{"formula": "ScCu2Si", "sg": "Cmcm, No. 63", "case": "(001) facet, 12.6 Å thin film", "xc": "HISS", "calculated band gap [eV]": 0.00}
{"formula": "MnFe3Ni2", "sg": "P4mm, No. 99", "xc": "HSE06 hybrid DFT", "calculated band gap [eV]": 0.00}
{"formula": "tungsten ditelluride (WTe2)", "sg": "P-6m2, No. 187", "xc": "HSE06 hybrid DFT", "calculated band gap [eV]": 1.31, "experiment": "WTe2 (1T'): band gap = 0.06 eV (monolayer, film, epitaxial, approximate, spin-orbit gap, STS and ARPES)"}
{"formula": "CaIrO3", "sg": "R-3", "case": "(0001) surface, 9.7 Å film", "xc": "HSE06 hybrid DFT", "calculated band gap [eV]": 0.17, "experiment": "bulk CaIrO3 (post-perovskite, Cmcm): band gap = 0.34 eV (resistivity)"}
{"formula": "Zr2ZnAl", "sg": "I4/mmm, No. 139", "xc": "r2SCAN meta-GGA", "calculated band gap [eV]": 0.00}
{"formula": "CaBiO2Cl", "sg": "P21/m", "case": "(010) surface, 8.2 Å film", "xc": "DFT-LDA", "calculated band gap [eV]": 3.15}
{"formula": "SrSnS3", "sg": "R-3, No. 148", "case": "(11-20) facet, 10.2 Å thin film", "xc": "HSE06 hybrid DFT", "calculated band gap [eV]": 2.04}
{"formula": "Cs2TeCl4Br2", "sg": "I4/mmm, No. 139", "case": "(100) facet, 11.3 Å thin film", "xc": "HSEsol", "calculated band gap [eV]": 3.21}
{"formula": "lithium aluminate (LiAlO2)", "sg": "I41/amd, No. 141", "case": "(110) facet, 6.9 Å thin film", "xc": "DFT (PBEsol)", "calculated band gap [eV]": 3.34}
{"formula": "Ag3AsSe4", "sg": "Pmn21", "case": "(100) surface, 15.9 Å film", "xc": "HLE17", "calculated band gap [eV]": 0.86}
{"formula": "trinickel boride (Ni3B)", "sg": "Cmcm, No. 63", "case": "(100) facet, 6.8 Å thin film", "xc": "HSEsol", "calculated band gap [eV]": 0.00, "experiment": "bulk Ni3B (Pnma): band gap = 0 eV (a metal, no gap)"}
{"formula": "Sr2ZnPBi", "sg": "Cmc21, No. 36", "xc": "r2SCAN+rVV10", "remark": "doubtful: the gap is so narrow that the bands may be crossed or inverted", "calculated band gap [eV]": 0.03}
{"formula": "TaAlSi", "sg": "P3212", "case": "(0001) surface, 11.2 Å film", "xc": "HSE06 hybrid DFT", "calculated band gap [eV]": 0.00}
{"formula": "BiSb3Te6", "sg": "Imm2, No. 44", "case": "(010) facet, 12.6 Å thin film", "xc": "r2SCAN meta-GGA", "calculated band gap [eV]": 0.00, "experiment": "bulk BiSb3Te6 (alloy, R-3m): band gap = 0.17 eV (FTIR absorption edge)"}
{"formula": "RbC", "sg": "Pnma, No. 62", "case": "(010) facet, 11.7 Å thin film", "xc": "HISS+SOC", "calculated band gap [eV]": 3.65}
{"formula": "YNiO3", "sg": "Pnma", "case": "(001) surface, 10.3 Å film", "xc": "r2SCAN meta-GGA", "calculated band gap [eV]": 0.00}